Ba2Ca2SbBiS (I4mm) was studied in LDA, where its calculated min. direct gap equals 0.477 eV. TaLaN2O (Fmmm) (under biaxial strain of +0.75% in the (001) plane) was studied in mBJ, where its calculated min. direct gap equals 1.336 eV. As measured, unstrained TaLaN2O (alloy, Imma) has a band gap of 2.0 eV (optical measurement). Within r2SCAN, YAlO2S (P4mm) is found to have a calculated min. direct gap of 4.048 eV. ruthenium tetroxide (C2/c) (under biaxial strain of +1% in the (001) plane) was studied in HSE06+D3, where its calculated min. direct gap equals 3.937 eV, its strain energy equals -0.085 meV/atom and its mean biaxial stress (tension positive) equals 0.206 GPa. C2HgN2Te2 (C2/m) was studied in r²SCAN+D4, where its calculated min. direct gap equals 1.669 eV. InScSi2O7 (Imma) (biaxially strained by -3% in the (001) plane, cell otherwise fixed) was studied in HSE12s, where its calculated min. direct gap equals 5.967 eV. Within GW (G₀W₀@PBE), CrW2Se4Te2 (P3m1) (under biaxial strain of +1.5% in the (0001) plane) is found to have a calculated min. direct gap of 0.751 eV. Cd2Ag3AsO6 (C2/m) was studied in r²SCAN-L, where its calculated min. direct gap equals 0.320 eV. ordered LiIn0.5Al0.5Se0.75S1.25 (P1) (under biaxial strain of +0.5% in the (100) plane) was studied in HSE06, where its calculated min. direct gap equals 3.610 eV. Within HSE06, HfMgN2 (P3m1) (biaxially strained by -1.5% in the (11-20) plane, cell otherwise fixed) is found to have a calculated min. direct gap of 4.451 eV and a mean biaxial stress (tension positive) of -7.230 GPa. Within HSE06, Ag2SrC2O6 (P-3) is found to have a calculated min. direct gap of 4.797 eV. Within HSE06+D3(BJ), SbPOCl8 (Pnma) (at p = 1 GPa) is found to have a calculated min. direct gap of 3.375 eV. C10H5F5Fe (P21/m) (at p = 3 GPa) was studied in SOGGA11-X, where its calculated min. direct gap equals 7.168 eV. La6O6SeS2 (P-31m) was studied in r²SCAN-L, where its calculated min. direct gap equals 3.021 eV. RhCaO6Br (P312) (under biaxial strain of +1.2% in the (0001) plane) was studied in PBEsol, where its calculated min. direct gap equals 0.503 eV. Within TM, gamma-silicon nitride is found to have a calculated min. direct gap of 3.482 eV. When it is measured, the band gap is 4.8 eV (c (cubic)). aluminum niobate (Cmcm) (lattice fixed to that of AlVO4) was studied in QSGW, where its calculated min. direct gap equals 6.781 eV. Hg4Mg3Se7 (R3m) was studied in HSE12, where its calculated min. direct gap equals 0.774 eV and its harmonic average of the effective mass of holes over crystal directions equals 0.214 m_0. AlGaZnSe2TeS (P1) was studied in evGW@r²SCAN, where its calculated min. direct gap equals 2.919 eV. Cd4MgSe5 (I-4) was studied in HSE06, where its calculated min. direct gap equals 1.903 eV and its harmonic average of the effective mass of holes over crystal directions equals 0.326 m_0. C2F3N (P21/c) (at 1.5 GPa) was studied in evGW0@PBEsol, where its calculated min. direct gap equals 12.14 eV. Within GW (G₀W₀@PBEsol), C51H33Cl3O4S4 (P1) is found to have a calculated min. direct gap of 4.631 eV. Nb3Ba4LiO12 (Im-3m) was studied in HSE06, where its calculated min. direct gap equals 4.177 eV and its optical transition energy (median) equals 9.817 eV. C4H5N3O5 (P-1) (biaxially strained by +1.5% in the (001) plane, cell otherwise fixed) was studied in DSH, where its calculated min. direct gap equals 5.712 eV.